Simulation summary

Crystal	Symmetry	Theory	Normalized volume derivative of the magnetic moment, (V/M)(dM/dV)	Inverse volume compressibility [GPa]	measured
NiIr2O6	#150	r2SCAN+U	1.66	236	-
LaCo2Ni3	#51	DFT-r2SCAN	0.70	120	-
Sc3Zn3Ga	#44	DFT-r2SCAN	-1.07	80.5	-
Cr8Rh	I4/mmm	DFT-r2SCAN	1.51	121	-
Ti3Pd2Zn2	#166	DFT-r2SCAN	2.92	134	-
La2NiRh4As3	#115	DFT-r2SCAN	4.62	146	-
NbV3Te8	#8	r2SCAN+rVV10	0.47	27.7	-
EuFe2P2	#139	DFT-r2SCAN	0.65	62.0	-
LaNiO3	#74	r2SCAN+U	1.39	172	LaNiO3 (R-3c): bulk modulus = 188 GPa (powder, room-temperature measurement)
Y2MnSi2	C2/m	DFT-r2SCAN	0.70	86.9	-
Ba2NiNbO6	#225	r2SCAN+U	2.12	139	-
Zr3Fe2Ge4	#12	DFT-r2SCAN	1.72	129	-
Mg2CoIn3	P63/mmc	DFT-r2SCAN	2.12	57.6	-
Ti4PdIn5	#123	DFT-r2SCAN	6.02	96.4	-
vanadium(III) sulphate	#15	r2SCAN+U	0.21	72.5	-
Sc3Fe4Ge4	Immm	DFT-r2SCAN	0.90	113	-
MnPd6Cu5	#65	DFT-r2SCAN	0.25	167	-
Sr2TiIrO6	Fm-3m	DFT-r2SCAN	0.29	196	-
Zr5MnSb2	#140	DFT-r2SCAN	0.89	111	-
HfV4Ru5	#123	DFT-r2SCAN	5.85	237	-
MnPtTeO6	#163	r2SCAN+U	0.08	121	-
MnPtCr2O8	#65	r2SCAN+U	0.83	242	-
ScTi2Pd2In3	#38	DFT-r2SCAN	2.26	107	-
WCr8	#139	DFT-r2SCAN	2.02	123	-
LaRhBi2	#129	r2SCAN+rVV10	1.47	68.9	-
Pb2MgReO6	#225	DFT-r2SCAN	0.13	148	-
Mg2HfCo9	R-3m	DFT-r2SCAN	0.76	151	-
RhPd4Pt3	Pmm2	DFT-r2SCAN	3.18	216	-
ScFe2Pt9	#123	DFT-r2SCAN	0.39	238	-
Ag3MnSc3Se8	#166	DFT-r2SCAN	0.20	58.3	-
Zn2MnTe3	#156	r2SCAN+rVV10	0.17	48.5	-
CaIn(PO4)2	#12	DFT-r2SCAN	0.05	65.2	-